| Crystal | Space group | Case | Theory | Remark | Result | measured |
|---|---|---|---|---|---|---|
| Pb2SrCaSe4 | P2/m | - | evGW@r2SCAN | - | theoretical VBM–CBM gap 2.4 eV | - |
| Ta5WCo4 | P4/mmm, No. 123 | - | DFT-r2SCAN | doubtful: a missing or small moment may come from starting with too little spin, or none | density of states N(E) averaged over approximately E_F ± 0.2 eV 1.059 states/eV per atom | - |
| CsUZrTe5 | Pmma | +0.75% shear strain between [001] and [010] | HISS | doubtful | magnetic moment per atom 0.3 μB/atom | - |
| Ni2GeO4 | Fd-3m, No. 227 | 2.5 GPa | MACE-MPA-0 (machine-learned potential) | - | volume per atom 10 Å³/atom | - |
| PdAuSn4 | P4/mmm | - | DFT-PBEsol | - | bulk modulus B_0 86 GPa | - |
| W3TaS8 | P-6m2 | - | rev-vdW-DF2 | - | E_f -1.0 eV/atom | - |
| MnNi2Co | I4/mmm, No. 139 | - | DFT-PBEsol | - | magnetic moment per atom 1.2 μB/atom | - |
| Au2InGaS4 | I-42m | - | PET-MAD-S 1.6+D3(BJ) (machine-learned potential) | without LO-TO splitting | ω_max(Γ) 341 cm^-1 | - |
| Ti8Ir3Cu5 | P4mm, No. 99 | - | mBEEF | doubtful: it includes the strain energy of another functional's geometry | E_f -0.3 eV/atom | - |
| MgLa2Cu3Al4 | P-4m2 | - | DFT-HSE06 | - | E_f -0.4 eV/atom | - |
| ordered CaS0.25Se0.75 | Cmmm, No. 65 | - | TM | - | E_f -2.1 eV/atom | - |
| NbGeC2 | P3m1, No. 156 | +2% (0001) biaxial strain | DFT (LDA) | - | density of states N(E) averaged over approximately E_F ± 0.4 eV 0.322 states/eV per atom; strain energy E_s 10.57 meV per atom; mean biaxial stress (tension positive) 7.258 GPa | - |
| La2NiO4 | I4/mmm | +3% uniaxial strain along [001] | DFT-r2SCAN | not the ground state | density of states N(E) averaged over approximately E_F ± 0.2 eV 0.106 states/eV per atom; spin polarisation in the vicinity of the Fermi level -36.88 %; largest local magnetic moment (spin contribution) 1.645 μB; uniaxial stress (tension positive) 6.029 GPa | unstrained La2NiO4 (P42/ncm): ordered moment 1.7 μB (for Ni, roughly) |
| Pt2Mg3 | P-3m1, No. 164 | - | DFT-r2SCAN | - | theoretical VBM–CBM gap 0.0 eV | - |
| Co2Te | Cmcm | - | rev-vdW-DF2 | - | E_f 0.0 eV/atom | - |
| BaCuSnF6 | C2, No. 5 | - | DFT-r2SCAN | - | theoretical VBM–CBM gap 1.3 eV | - |
| Pt3Ir2CuAl6 | Cmmm, No. 65 | - | DFT (LDA) | - | density of states N(E) averaged over approximately E_F ± 0.4 eV 0.267 states/eV per atom | - |
| CH3F2NOS | P-1, No. 2 | - | r2SCAN+D3(BJ) | - | volume per atom 11 Å³/atom | - |
| Hf5In | Cmmm, No. 65 | - | MACE-MPA-0 (machine-learned potential) | without LO-TO splitting | ω_max(Γ) 129 cm^-1 | - |
| Ta6FeBi2 | P-62m, No. 189 | - | DFT-HSE06 | - | density of states N(E) averaged over approximately E_F ± 0.2 eV 0.477 states/eV per atom | - |
| TaB | Fm-3m, No. 225 | - | DFT-PBEsol | - | density of states N(E) averaged over approximately E_F ± 0.2 eV 0.183 states/eV per atom; mean carrier speed at the Fermi energy 6.302 10⁵ m/s; G_VRH 172.9 GPa; Young's modulus (Voigt–Reuss–Hill average) 427.2 GPa; second-order elastic constant C11 619.3 GPa; second-order elastic constant C12 93.77 GPa | - |
| Sr4Au3Sb | I4/mmm, No. 139 | -2% (001) biaxial strain | mTASK | - | density of states N(E) averaged over approximately E_F ± 0.2 eV 0.480 states/eV per atom | - |
| pyrite PtN2 | - | -1% (111) biaxial strain | DFT (LDA) | doubtful | electron effective mass 0.85 m_e | - |
| NiO | I4/m, No. 87 | - | BLYP | - | density of states N(E) averaged over approximately E_F ± 0.2 eV 0.893 states/eV per atom | - |